| Compound | Space group | Case | Method | Remark | Result | experiment |
|---|---|---|---|---|---|---|
| TlCu3S2 | C2/m | - | DFT (LDA) | - | computed band gap 0.3 eV | - |
| AuCd-type MoIr | - | -1% equibiaxial strain in (001) | DFT-HSE06 | without LO-TO splitting | highest zone-center phonon frequency 228 cm⁻¹ | - |
| CsCl-type VRu | - | +3% equibiaxial strain in (110) | rev-vdW-DF2 | - | volume 14 Å³ per atom | unstrained VRu (Pm-3m): volume = 13.50 Å³/atom (diffraction) |
| Ta2W4Mo | R-3m | - | DFT-PBEsol | - | volume 16 Å³ per atom | - |
| YAg2Zn2 | I4/mmm | +2.4% equibiaxial strain in (110) | r²SCAN+D3(BJ)-ATM+SOC | - | density of states within about 0.2 eV of the Fermi level 0.502 states/eV per atom | - |
| TaRu3Co2 | P-6m2 | - | rMS-RPBEl | - | volume 13 Å³ per atom | - |
| ordered MgSn0.5Si0.5As2 | I-4 | - | DFT-r2SCAN | - | volume 25 Å³ per atom | - |
| SrHfSi2O7 | Cmcm | - | DFT-PBEsol | - | elastic Debye temperature 396.2 K | - |
| Zr6Ti4AgPd | I4/mmm | - | HISS | - | volume 20 Å³ per atom | - |
| Cu2In4SbAsTe4 | C222 | - | DFT-HSE06 | - | mean electron effective mass 0.05 electron masses | - |
| YSc2In2N5 | Cm | +3% equibiaxial strain in (001) | DFT-r2SCAN | - | longest distance from Sc to its first shell of neighbours 2.441 Å; strain normal to the (001) plane -2.094 % | - |
| SrAg2S2 | I4_1/amd | +2% uniaxial strain parallel to [110] | DFT-PBEsol | without LO-TO splitting | highest zone-center phonon frequency 350 cm⁻¹ | - |
| ordered MgS0.5Te0.5 | P3m1 | -1% uniaxial strain parallel to [0001] | PBEsol+D3(BJ) | - | computed smallest direct gap 1.395 eV | - |
| MnIn | P6/mmm | +2% uniaxial strain along [11-20] | HSE12 | - | lowest optical phonon at the zone centre (negative if imaginary) 53.15 cm⁻¹ | - |
| RaAl2H6 | R3m | - | DD-RSH-CAM | - | computed smallest direct gap 3.784 eV | - |
| Ga2SiS | I-42d | - | DFT-HSE06 | doubtful | hole mass (harmonic mean over directions) 0.699 m_e | - |
| Ba3Sr3As2PBr3 | Cm | - | GAM | - | computed band gap 1.3 eV | - |
| Y4Ru3Pd | P4/mmm | - | DFT-PBEsol | - | elastic constant C33 199.2 GPa; elastic constant C44 40.96 GPa; Poisson's ratio (Hill average) 0.325; longitudinal speed of sound in a polycrystal 4.717 km/s; transverse speed of sound in a polycrystal 2.404 km/s; elastic Debye temperature 299.1 K | - |
| AlB3N4 | P-4m2 | -1.5% uniaxial strain parallel to [110] | DFT-r2SCAN | - | energy relative to the unstrained cell 2.510 meV/atom; uniaxial stress, positive in tension -7.315 GPa | - |
| LiSeO3F | C2/m | - | r²SCAN+D3(BJ) | - | mean distance from the Se site to its 4 nearest neighbours 1.639 Å | - |
| ordered CdS0.4Se0.6 | R3m | +0.5% equibiaxial strain in (0001) | PET-OMat-S (machine-learned potential) | - | lowest optical phonon at the zone centre (negative if imaginary) 25.65 cm⁻¹ | - |
| HgZn5S6 | P3m1 | - | DFT-PBEsol | - | volume 20 Å³ per atom | - |
| CuGa2AsS2 | I-4m2 | -1% uniaxial strain parallel to [100] | DFT-r2SCAN | without LO-TO splitting | highest zone-center phonon frequency 352 cm⁻¹ | - |
| CaZn2AlSi | I-4m2 | - | DFT (LDA) | - | lowest optical phonon at the zone centre (negative if imaginary) 103.7 cm⁻¹ | - |